Calculated properties

In experiments on LaSi (Pnma), the volume is 25.16 Å³/atom (diffraction). We ran DFT (r2SCAN) on orthorhombic lanthanum monosilicide (No. 63) and found that its V/N is 26 A^3/atom.
We ran DFT (r2SCAN) on tetragonal LaPPt₃ (No. 129) and found that its V/N is 18 A^3/atom.
We ran DFT (PBE) on ReMn2Ni3 (P4/mmm) and found that its V/N is 12 A^3/atom.
Experimentally, GeTe (Fm-3m) has a volume of 27.27 Å³/atom (diffraction). When α-germanium telluride (No. 160) is calculated with r2SCAN+D4, the V/N is 28 A^3/atom.
When trigonal Ca₂H₂S₃ (No. 164) is calculated with DFT (PBEsol), the V/N is 20 A^3/atom.
In experiments on TaSi2 (P6422), the volume is 14.47 Å³/atom (diffraction). When TaSi2 (I4/mmm) (no spin) is calculated with r2SCAN+rVV10, the V/N is 14 A^3/atom.
When La3Cr2N6 (C2/m) is calculated with DFT (r2SCAN), the V/N is 14 A^3/atom.
We ran DFT (r2SCAN) on hexagonal Nb₃Si₃Zr₂ (No. 193) and found that its V/N is 17 A^3/atom.